Formula  Symmetry  expt.  Theory  Remark  Formation energy per atom [eV/atom]
Ca4Ni4Al  C2/m  -  PBEsol  -  -0.22
Mg$_2$TaS$_3$  P$\bar{3}$m1, No. 164  -  RPA@r2SCAN  -  -1.28
SnNi$_3$Au$_3$In$_3$  P3m1, No. 156  -  PBEsol  -  -0.04
YCoMn  Pmma, No. 51  -  PET-OMat-S (machine-learned potential)  -  -0.03
C$_7$H$_5$N  Pc, No. 7  -  PET-OMAD-S+D3(BJ) (machine-learned potential)  -  0.20
scheelite-type CaMoO$_4$  -  formation enthalpy -1546 kJ/mol (298 K, Kubaschewski's thermochemical tables)  HSE06  doubtful: it includes the strain energy of another functional's geometry  -2.54
TaW3Ir2  Cmmm  -  LDA  -  -0.19
MgLaNi$_2$Ga$_2$  P$\bar{3}$m1, No. 164  -  vdW-DF-cx  doubtful: it includes the strain energy of another functional's geometry  -0.44
Ti$_2$Cl$_3$Br$_3$  Amm2, No. 38  -  PBEsol  doubtful: it includes the strain energy of another functional's geometry  -1.57
Ni2Cu4Al9  P-3m1  -  HSE06  doubtful: it includes the strain energy of another functional's geometry  -0.37
CoRuAgCu  Pmm2, No. 25  -  r2SCAN  -  0.40
La$_2$Ru$_3$CoPb$_4$  P$\bar{4}$m2, No. 115  -  PET-OMat-S (machine-learned potential)  -  0.09
CdCu$_2$O$_3$  Cmmm, No. 65  -  r2SCAN  -  -0.79
LaAg$_4$Al$_2$  I4/mmm, No. 139  -  BEEF-vdW  -  -0.22
Co$_3$Cu  P6$_3$/mmc, No. 194  -  TPSS  -  0.09
Y$_3$Au$_2$Pd$_3$  P$\bar{6}$2m, No. 189  -  r2SCAN  -  -0.95